formula, symmetry, functional, formation energy [eV/atom], experiment
tetragonal tungsten trioxide, "P4/ncc, No. 130", LDA, -2.5, "WO3 (P21/c): formation enthalpy = -842.9 kJ/mol, or -2.184 eV/atom"
AuCuSnBi, P2/m, MACE-MPA-0 (machine-learned potential), -0.1, -